DFT results

Ni₅P₆O₂₂ [#14]
functional: HSE06
size of the largest magnetic moment inside any nickel atomic sphere: 1.84 μB
size of the largest magnetic moment inside any oxygen atomic sphere: 0.33 μB

CrBa₂O₄ [#62]
functional: HSE06
size of the largest magnetic moment inside any chromium atomic sphere: 1.50 μB

V₆FeSb₃O₂₄ [#146]
functional: HSE06
size of the largest magnetic moment inside any iron atomic sphere: 4.06 μB

double perovskite MoErSr₂O₆
functional: HSE06
remark: 4f moments left out
size of the largest magnetic moment inside any molybdenum atomic sphere: 0.52 μB

Na5CoF8 [Cmmm]
functional: HSE06
size of the largest magnetic moment inside any cobalt atomic sphere: 3.20 μB
size of the largest magnetic moment inside any fluorine atomic sphere: 0.11 μB

Ba4LaMn3O12 [R-3m]
functional: HSE06
size of the largest magnetic moment inside any manganese atomic sphere: 2.59 μB

Mn₉Mg₄O₁₃ [#160]
functional: HSE06
size of the largest magnetic moment inside any manganese atomic sphere: 4.27 μB

BiCoOsO6 [P312]
functional: HSE06
size of the largest magnetic moment inside any osmium atomic sphere: 1.03 μB

Os₂OBr₈ [#12]
functional: HSE06
size of the largest magnetic moment inside any osmium atomic sphere: 0.98 μB
size of the largest magnetic moment inside any bromine atomic sphere: 0.13 μB

rubidium ferrite (RbFeO₂) [#61]
functional: HSE06
size of the largest magnetic moment inside any iron atomic sphere: 3.73 μB
expt.: ordered moment 3.925 μB (for Fe, neutron powder diffraction)

CoAg₂Cs₃Cl₉ [#164]
functional: HSE06
size of the largest magnetic moment inside any cobalt atomic sphere: 2.61 μB

Y3VO5(OH)3 [P21/m]
functional: HSE06
size of the largest magnetic moment inside any vanadium atomic sphere: 0.72 μB

NaVS2F2 [P21/m]
functional: HSE06
size of the largest magnetic moment inside any vanadium atomic sphere: 1.02 μB

NiGaRhO4 [P4122]
functional: HSE06
size of the largest magnetic moment inside any nickel atomic sphere: 1.71 μB

kieserite-type CoSO₄·H₂O
functional: HSE06
size of the largest magnetic moment inside any cobalt atomic sphere: 2.65 μB

BaAlP₂O₈ [#164]
functional: HSE06
size of the largest magnetic moment inside any oxygen atomic sphere: 0.11 μB

Al₄AgSe₇ [#31]
functional: HSE06
size of the largest magnetic moment inside any selenium atomic sphere: 0.21 μB

VPbNa₂Cl₆ [#146]
functional: HSE06
size of the largest magnetic moment inside any vanadium atomic sphere: 2.52 μB

Mg₂CuRb₃Br₉ [#12]
functional: HSE06
size of the largest magnetic moment inside any copper atomic sphere: 0.61 μB

RbBa2CrCl8 [P-1]
functional: HSE06
size of the largest magnetic moment inside any chromium atomic sphere: 2.75 μB

NaBiCo2F8 [Cmmm]
functional: HSE06
size of the largest magnetic moment inside any cobalt atomic sphere: 2.65 μB

FeSeCl₇ [#1]
functional: HSE06
size of the largest magnetic moment inside any iron atomic sphere: 3.91 μB
size of the largest magnetic moment inside any chlorine atomic sphere: 0.18 μB

Tc₂HgYO₈ [#164]
functional: HSE06
size of the largest magnetic moment inside any technetium atomic sphere: 0.21 μB

orthorhombic gallium ferrite [#33]
functional: HSE06
size of the largest magnetic moment inside any iron atomic sphere: 3.93 μB
expt.: ordered moment 4.5 μB (Pc2_1n, for Fe, Fe2 site)